| crystal | space group | system | functional | remark | result | observed |
|---|---|---|---|---|---|---|
| 2H delafossite CuGaO2 | - | biaxially strained by -0.8% in the (0001) plane | DFT-PBE | - | lattice parameter a 2.997 Å; lattice constant c 11.61 Å; crystallographic density D_x 6.078 g/cm3; average nearest-neighbor distance 1.909 Å; shortest Ga nearest-neighbour distance 2.013 Å; d_max from Ga to its first coordination shell 2.013 Å | unstrained CuGaO2 (R-3m): density = 6.034 g/cm³ (X-ray) |
| ordered GeS0.5Se0.5 | - | 2D form, ε_biax = +1% in plane | DFT-PBE | - | min. optical phonon freq. at Γ (imag. as negative) 48.07 1/cm | - |
| RbAgI2 | P-3m1 | - | PBE+D3(BJ) | - | atomic volume 37 Å³/atom | - |
| SrNbO3 | Pm-3m | at 20 GPa | PET-MAD-S 1.6 (machine-learned potential) | - | min. optical phonon freq. at Γ (imag. as negative) 130.9 1/cm | - |
| K2PtF6 | P-3m1 | - | DFT-PBE | - | formation enthalpy -2.2 eV atom⁻¹ | formation enthalpy = -2055 kJ/mol (at 298 K, by solution calorimetry) |
| paratellurite (TeO2) | - | - | HSE06@PBE | - | computed minimum direct energy gap 4.171 eV | smallest direct gap = 3.79 eV (alpha-TeO2 (paratellurite), powder, diffuse reflectance spectroscopy) |
| GeSe | - | 2D form, ε_biax = +1.5% in plane | HSE06@PBE | - | electron affinity χ 3.3 eV | - |
| TiN | Fm-3m | on the lattice of HfN | SevenNet-0 (machine-learned potential) | - | v_L (polycrystal) 6.487 km s⁻¹; polycrystalline transverse sound velocity 3.776 km s⁻¹; θ_D from elastic constants 549.7 K | unstrained TiN (Fm-3m): longitudinal speed of sound = 9.4 km/s (Brillouin scattering), transverse speed of sound = 5.72 km/s (Brillouin scattering), Debye temperature = 650 K |
| Fe2CoNi | P4/mmm | pressure: 7.5 GPa | DFT-PBEsol | - | change in cell volume -3.211 % | - |
| Sn2S3O12 | R-3 | - | HSE06@PBE | - | computed E_gap 4.2 eV | - |
| Mn2PtPd3Ni6 | Pmm2 | - | LAK | - | net magnetization 1.2 μB/atom | - |
| LuCrAsS | P4/nmm | - | PET-OMat-S (machine-learned potential) | doubtful: it relaxed to a cell whose proportions differ from the given one's by over 8%; without LO-TO splitting | top zone-centre optical mode 342 1/cm | - |
| ordered Sn0.5Ge0.125Si0.375 | Pmm2 | - | DFT-PBE | - | formation enthalpy 0.2 eV atom⁻¹ | - |
| NaBaZrBiO6 | F-43m | - | DFT (r2SCAN) | - | computed E_gap 1.8 eV | - |
| PdCu4Al4Sn | Cm | - | PET-OMat-S (machine-learned potential) | - | Voigt–Reuss–Hill shear modulus 48.62 GPa; Young's modulus (Voigt–Reuss–Hill average) 126.2 GPa | - |
| SnHf2SiO8 | P2 | - | DFT-PBE | - | formation enthalpy -2.8 eV atom⁻¹ | - |